Simulation summary

According to r2SCAN+D3(BJ), trigonal AlB3N2P2 (P3m1, No. 156) (-1.2% biaxial strain in the (0001) plane) has an a of 2.573 Å, a lattice constant c of 14.76 Å, a density of 2.931 g cm⁻³, an average nearest-neighbor distance of 1.824 Å, a shortest P–neighbor distance in the first coordination shell of 2.016 Å and a d_max from P to its first coordination shell of 2.048 Å.
At the r2SCAN+D3(BJ) level, orthorhombic ordered TaW0.5Mo0.5S4 (Pmm2, No. 25) (-3% biaxial strain in the (010) plane) shows an a of 3.155 Å, a unit-cell parameter b of 12.30 Å, a lattice constant c of 5.477 Å, a density of 7.016 g cm⁻³, an average nearest-neighbor distance of 2.403 Å and a shortest S–neighbor distance in the first coordination shell of 2.397 Å.
At the PBE level, orthorhombic ScNbH2 (Pmmm, No. 47) shows an a of 3.069 Å, a unit-cell parameter b of 3.089 Å, a lattice constant c of 4.916 Å, a density of 4.984 g cm⁻³ and an average nearest-neighbor distance of 1.949 Å.
At the rev-vdW-DF2 level, InPbTe (R-3m) shows an a of 4.541 Å, a lattice constant c of 38.63 Å, a density of 6.494 g cm⁻³ and an average nearest-neighbor distance of 2.925 Å.
At the PBEsol level, orthorhombic Fe2Co (Fmmm, No. 69) (-1.5% biaxial strain in the (010) plane) shows an a of 2.748 Å, a unit-cell parameter b of 4.010 Å, a lattice constant c of 11.69 Å, a density of 8.797 g cm⁻³, an average nearest-neighbor distance of 2.378 Å and a shortest Co–neighbor distance in the first coordination shell of 2.378 Å.
At the PBEsol level, brownmillerite Ba2In2O5 (+2% uniaxial strain along [100]) shows an a of 16.86 Å, a unit-cell parameter b of 6.084 Å, a lattice constant c of 5.923 Å, a density of 6.388 g cm⁻³, an average nearest-neighbor distance of 2.211 Å and a shortest In–neighbor distance in the first coordination shell of 2.055 Å. Experiment gives Ba2In2O5 (Ima2) a = 16.754, b = 6.105, c = 5.973 Å (diffraction, on the paper's own axes).
At the PBE level, monoclinic Lu2V3Ge4 (P21/c, No. 14) shows an a of 6.888 Å, a unit-cell parameter b of 6.883 Å, a lattice constant c of 6.780 Å and a lattice angle β of the conventional cell of 109.7 degrees.
According to r²SCAN, orthorhombic ordered In0.75Ga0.25Te0.5Se0.5 (F222, No. 22) has an a of 7.025 Å, a unit-cell parameter b of 11.59 Å, a lattice constant c of 11.79 Å, a density of 5.726 g cm⁻³, an average nearest-neighbor distance of 2.890 Å and a shortest Ga–neighbor distance in the first coordination shell of 3.481 Å.
At the PBEsol level, orthorhombic LiFePO4 (Pnma, No. 62) (+1% uniaxial strain along [100]) (remark: not the ground state) shows an a of 10.33 Å, a unit-cell parameter b of 5.949 Å, a lattice constant c of 4.668 Å, a density of 3.652 g cm⁻³, an average nearest-neighbor distance of 1.695 Å and a shortest P–neighbor distance in the first coordination shell of 1.532 Å. As measured, LiFePO4 (olivine, Pnma) has a = 10.337, b = 6.011, c = 4.695 Å (Pnma setting, X-ray powder diffraction, on the paper's own axes). As measured, unstrained LiFePO4 (triphylite, Pnma) has a density of 3.595 g/cm³ (X-ray cell).
At the r²SCAN level, rhombohedral ZrTi2Nb2N5 (R3m, No. 160) (-1.2% uniaxial strain along [0001]) shows an a of 3.101 Å, a lattice constant c of 37.76 Å, a density of 7.016 g cm⁻³, an average nearest-neighbor distance of 2.174 Å, a shortest Zr–neighbor distance in the first coordination shell of 2.247 Å and a d_max from Zr to its first coordination shell of 2.249 Å.
According to PBEsol, orthorhombic Ta2O5 (Cmmm, No. 65) (+1.5% uniaxial strain along [100]) has an a of 3.903 Å, a unit-cell parameter b of 12.92 Å, a lattice constant c of 3.863 Å, a density of 7.536 g cm⁻³, an average nearest-neighbor distance of 1.941 Å and a shortest O–neighbor distance in the first coordination shell of 1.904 Å. Experiment gives unstrained Ta2O5 (phase not stated) a density of 8.311 g/cm³.
According to PBE, orthorhombic Fe8Co5Pd3 (Cmm2, No. 35) (-1.5% biaxial strain in the (001) plane) has an a of 5.440 Å, a unit-cell parameter b of 8.284 Å, a lattice constant c of 8.720 Å, a density of 8.963 g cm⁻³, an average nearest-neighbor distance of 2.442 Å and a shortest Fe–neighbor distance in the first coordination shell of 2.395 Å.